DFT results

## ordered In$_{0.375}$Ga$_{0.625}$P [#38]
r²SCAN results
computed maximum gap around the Fermi energy: 1.548 eV
computed electronic gap between occupied and empty levels: 1.548 eV

## Y$_{3}$Ag$_{2}$Al [#123]
GGA-PBEsol results
formation enthalpy: -0.39 eV atom⁻¹

## MgNiSi [#62], (010) facet, 9.9 Å thick
r2SCAN+rVV10 results
work function: 4.46 eV

## Nb$_{5}$V [#12], (110) facet, 9.2 Å thick
r²SCAN results
work function: 3.58 eV

## Ti2Ni2CuAl5 [P4/mbm], (100) surface, 17.4 Å film
HSE12 results
remark: doubtful: it includes the strain energy of another functional's geometry
γ$_{surf}$: 2.07 J/m^2

## InTaO$_{4}$ [#65]
HSE results
average volume per atom: 12.3 Å^3/atom
experiment: InTaO4 (P2/c): volume = 11.98 Å³/atom (diffraction)

## LaRh$_{2}$Zn$_{5}$ [#71], (010) facet, 3.7 Å thick
PBEsol+DMFT results
computed band gap: 0.00 eV

## RbMnVBr6 [P312], (11-20) surface, 10.0 Å film
GGA-PBEsol results
work function: 5.39 eV

## CuAg3V4O12 [Immm]
r²SCAN results
remark: doubtful: the cell and its end members may not have kept one structure
enthalpy of mixing ΔH$_{mix}$ from the Im$\bar{3}$ end members CuVO$_{3}$ and AgVO$_{3}$: -0.056 meV/atom

## TbZrSb [#139], (100) facet, 4.2 Å thick
GGA-PBEsol results
work function: 3.42 eV

## ZnTiF$_{6}$ [#163], vanadium substituting for titanium, 1 out of 6
r²SCAN results
total magnetization of the cell: 1 μ_B
largest atomic spin magnetic moment: 0.871 μ_B

## Rb$_{2}$AgVSe$_{4}$ [#70]
HSE results
computed direct gap E$_{g}$,dir: 2.134 eV

## Na$_{3}$Ca$_{3}$InP$_{4}$ [#186], Sr$_{Na}$ defect, 1 out of 12
optB88-vdW results
computed maximum gap around the Fermi energy: 0.852 eV
computed electronic gap between occupied and empty levels: 0.000 eV

## In3PSb2 [P-3m1], neutral In interstitial, 24-atom cell
r²SCAN results
density of states within about 0.4 eV of the Fermi energy: 0.395 states/eV per atom

## La$_{2}$Pd$_{3}$IrSn$_{4}$ [#21], Zn$_{Pd}$ defect (4-fold site), 1 out of 9
HSE results
density of states within about 0.4 eV of the Fermi energy: 0.443 states/eV per atom

## ordered Cs$_{0.5}$Rb$_{0.5}$Au [#38], (110) facet, 12.1 Å thick
PET-OMat-S (machine-learned potential) results
γ$_{surf}$: 0.12 J/m^2